We ran PET-OMat-S+D3(BJ) (machine-learned potential) on alpha-Na2UO4 and found that its average volume per atom is 14 Å³/atom. Measurements on Na2UO4 (Pccn) find a volume of 14.49 Å³/atom (diffraction). We ran DFT-r2SCAN on rhombohedral Ba3 O8 V2 (R-3m) and found that its average volume per atom is 16 Å³/atom. Experimentally, Ba3 O8 V2 (R-3m) has a volume of 15.79 Å³/atom (diffraction). We ran PET-OMat-S (machine-learned potential) on CaPb4Te5 (I4/m) and found that its average volume per atom is 35 Å³/atom. We ran DFT-HSE06 on trigonal C1 In1 Nb1 Ta1 (P-3m1) and found that its average volume per atom is 16 Å³/atom. We ran DFT-HSE06 on Pt2PbGa2 (P63/mmc) and found that its average volume per atom is 19 Å³/atom. When TaVGe (Imma) (-0.8% uniaxial strain along [100]) is calculated with DFT-PBEsol, the average volume per atom is 15 Å³/atom. We ran DFT-PBEsol on trigonal Mg1 Pb1 Se3 Sn1 (P3m1) and found that its average volume per atom is 25 Å³/atom. We ran PET-MAD-S 1.6 (machine-learned potential) on Hg3Zn3Se4Te2 (P3m1) (+2% biaxial strain in the (0001) plane) and found that its average volume per atom is 29 Å³/atom. We ran DFT-r2SCAN on cubic Cr1 Ge1 Mn1 V1 (F-43m) (-2.4% [110] uniaxial strain) (remark: doubtful) and found that its average volume per atom is 12 Å³/atom. We ran DFT-r2SCAN on orthorhombic Ag6 Al5 Ti1 (Cmmm) and found that its average volume per atom is 16 Å³/atom. When Ga4NP2As (Pmm2) is calculated with AM05, the average volume per atom is 18 Å³/atom. When trigonal Al2 Ga2 N1 P3 (P3m1) is calculated with WC, the average volume per atom is 18 Å³/atom. We ran DFT-r2SCAN on monoclinic Ge3 Ni2 Pd1 Pt1 Si1 (Pm) (-1.6% [001] uniaxial strain) and found that its average volume per atom is 14 Å³/atom. When gray As (R-3m) is calculated with r2SCAN+D3(BJ), the average volume per atom is 22 Å³/atom. In experiments on As (R-3m), the volume is 21.52 Å³/atom (299 K, diffraction). When triclinic C10H12As2 (P-1) is calculated with rVV10, the average volume per atom is 11 Å³/atom. We ran r2SCAN+D3(BJ) on monoclinic Bi1 Ca1 F6 (C2/m) and found that its average volume per atom is 16 Å³/atom. When tetragonal Au3 Ni1 (I4/mmm) is calculated with PET-OMat-S (machine-learned potential), the average volume per atom is 16 Å³/atom. When Ta6GeSb (Pm-3) is calculated with OFR2, the average volume per atom is 17 Å³/atom. When cubic Cu3 V1 (Fm-3m) is calculated with OFR2, the average volume per atom is 12 Å³/atom. When Sc4CoAg3 (P4/mmm) (+3.6% uniaxial strain along [001]) is calculated with PET-OMat-S (machine-learned potential), the average volume per atom is 19 Å³/atom. When rhombohedral Cd1 In2 O6 Si1 (R3) (+4.5% [0001] uniaxial strain) is calculated with DFT-PBEsol, the average volume per atom is 11 Å³/atom. When orthorhombic Al1 As2 In3 N2 (Pmm2) is calculated with DFT-PBEsol, the average volume per atom is 19 Å³/atom. When tetragonal Ac2 Hf1 N2 Se2 (I4/mmm) is calculated with DFT-PBEsol, the average volume per atom is 21 Å³/atom. We ran DFT-PBEsol on tetragonal Ru1 Sc1 Zn5 (P4/mmm) and found that its average volume per atom is 16 Å³/atom. When tetragonal In1 La2 O2 (I4/mmm) is calculated with DFT-r2SCAN, the average volume per atom is 25 Å³/atom. When Ag5Au3 (Amm2) is calculated with DFT-PBEsol, the average volume per atom is 17 Å³/atom. We ran DFT-HSE06 on monoclinic Mg1 Pb3 S4 (C2/m) (biaxial ε∥ = +1%, (001) plane) and found that its average volume per atom is 25 Å³/atom. When tetragonal Ag9 Ni1 Ta2 (I4/mmm) (I4/mmm site ordering, fraction of unlike pairs = 56%) is calculated with DFT-r2SCAN, the average volume per atom is 17 Å³/atom. When TiAlO3 (R-3) (+1% biaxial strain in the (0001) plane) is calculated with DFT-r2SCAN, the average volume per atom is 10 Å³/atom. When rhombohedral Ge1 Sb2 Se2 Te2 (R-3m) is calculated with DFT-r2SCAN, the average volume per atom is 27 Å³/atom. When cubic C4 Cu1 Ga1 N4 (P-43m) is calculated with DFT-PBEsol, the average volume per atom is 19 Å³/atom. When hexagonal In2 P1 Sn1 (P63/mmc) is calculated with DFT-r2SCAN, the average volume per atom is 25 Å³/atom.